Computed values

MnIrSi2 [C2/m] by r2SCAN meta-GGA => bulk modulus 268 GPa
(11-20)-oriented LaRbS2 surface [R-3m, No. 166], film thickness 4.3 Å by DFT-LDA (remark: doubtful: it includes the strain energy of another functional's geometry) => surface energy 0.60 J/m²
strontium chromium niobium oxide (Sr<sub>2</sub>CrNbO<sub>6</sub>) [No. 12], N substituting for O (5-fold site), 1 in 18 by r2SCAN+rVV10 (remark: not the ground state; doubtful: it includes the strain energy of another functional's geometry) => substitution energy 4.46 eV
Ca4AlSn3 [I4/mcm], (101) surface, 10.6 Å film by DFT-LDA => ionization potential 3.51 eV
hafnium germanide (Hf<sub>3</sub>Ge<sub>2</sub>) [No. 127], Mn substituting for Hf (6-fold site), 1 in 18 by r2SCAN meta-GGA => lattice constant a 7.107 Å, lattice constant c 3.687 Å, mean distance from the doped site to its 6 nearest neighbours 2.751 Å, change in volume per atom -0.691 %
Mo<sub>2</sub>Ti<sub>2</sub>S<sub>7</sub>Te [No. 156], In substituting for Ti (3-fold site), 1 in 8 by HSE06+D3(BJ) => density of states within about 0.4 eV of the Fermi level 0.175 states/eV per atom, spin polarisation near the Fermi level 10.42 %, net spin moment of the cell 1.461 μB, largest spin moment on one atom 0.316 μB
CdHgS2 [P3m1], (11-20) surface, 4.1 Å film by HSE06 hybrid DFT => calculated band gap 2.73 eV
gallium aluminum antimonide (GaAlSb<sub>2</sub>) [No. 21], Se substituting for Sb, 1 in 16 by HSE06 hybrid DFT (remark: doubtful: the cells may differ in a second way, such as a distortion that only some of them made, so their differences needn't come from the stated change) => density of states within about 0.4 eV of the Fermi level 0.321 states/eV per atom
Ti3AuC [Cmcm], Si substituting for C, 1 in 6 by r2SCAN meta-GGA => density of states within about 0.4 eV of the Fermi level 0.731 states/eV per atom
Ni<sub>2</sub>Cu intermetallic [No. 141] by HISS => calculated band gap 0.00 eV
Ge<sub>8</sub>SSe<sub>5</sub>Te<sub>2</sub> [No. 6], P substituting for Te (site 2 of 2), 1 in 4 by r2SCAN+rVV10 => lattice constant a 9.062 Å, lattice constant b 3.818 Å, lattice constant c 11.89 Å, mean distance from the doped site to its 3 nearest neighbours 2.402 Å, change in volume per atom -3.111 %
LaAl3O6 [C2/c], (001) surface, 10.9 Å film by DFT (PBEsol) => ionization potential 5.99 eV
K2NiF4-type ZrBa<sub>2</sub>O<sub>4</sub>, Ca substituting for Ba, 1 in 10 by RS-DDH => calculated widest gap near the Fermi level 5.342 eV, calculated gap between filled and empty levels 5.342 eV
Li<sub>3</sub>SmBi<sub>2</sub> intermetallic [No. 164] by SevenNet-0 (machine-learned potential) => volume 23.6 Å³ per atom [measured: volume 22.88 Å³/atom (200 K, diffraction)]
Nb<sub>3</sub>In intermetallic [No. 223], Ir substituting for In, 1 in 8 by r2SCAN meta-GGA => lattice constant a 5.286 Å, mean distance from the doped site to its 12 nearest neighbours 2.893 Å, change in volume per atom -1.165 %
rhodium nickel silicide (Rh<sub>4</sub>NiSi<sub>2</sub>) [No. 166], neutral antisite Si on the Ni sublattice, 28-atom cell, from the pure elements by DFT (PBEsol) => formation energy -1.97 eV